Computed values

DFT-LDA predicts that RhO2 (P42/mnm) (+1.5% uniaxial strain along [110]) has a N(E) within ~0.2 eV of EF of 0.586 states/eV per atom, a strain energy Es of 3.291 meV/atom and a σ (uniaxial, tension positive) of 6.719 GPa.
DFT (PBE) gives Hg2 S1 Se1 (P-4m2, No. 115) (cell parameters taken from Cd2SSe) (remark: doubtful: the k-mesh, or the interpolation on it, may be too coarse) a single-crystal elastic constant C44 of 16.94 GPa, a νH of 0.401, an isotropic aggregate VP of 3.029 km/s, a polycrystalline transverse sound velocity of 1.229 km/s and a Debye temperature from elastic constants of 136.6 K.
optB88-vdW predicts that Al1 S1 Se1 Tl1 (R3m, No. 160) (biaxially strained by +2.25% in the (0001) plane) (remark: without LO-TO splitting) has a top zone-centre optical mode of 337 cm-1.
DFT (r2SCAN) gives Al1 B3 N3 P1 (Imm2, No. 44) a hole conductivity effective mass (directional harmonic mean) of 0.558 m0.
revTPSS predicts that wurtzite CdS (P63mc) (-2.4% biaxial strain in the (0001) plane) has a strain energy Es of 7.947 meV/atom and a mean biaxial stress (tension positive) of -2.068 GPa.
DFT (PBEsol) predicts that Cd1 Ge3 Mg2 O6 (Cm, No. 8) (at 9 GPa) has an a-axis lattice constant of 13.01 angstrom, a lattice parameter b of 2.957 angstrom, a cell length c of 7.435 angstrom, a crystal density of 5.516 g/cm3, a mean NN distance of 1.939 angstrom and a shortest Ge nearest-neighbour distance of 1.837 angstrom.
CHGNet 0.3.0 (machine-learned potential) gives double perovskite barium magnesium tungstate (biaxially strained by +1.6% in the (001) plane) an atomic volume of 14.1 Å³ per atom. Experiment gives unstrained Ba2MgWO6 (Fm-3m) a volume of 13.35 Å³/atom (diffraction).
DFT (PBEsol) gives D022 titanium trialuminide (biaxially strained by +3% in the (001) plane) (remark: doubtful) a strain energy Es of 21.02 meV/atom.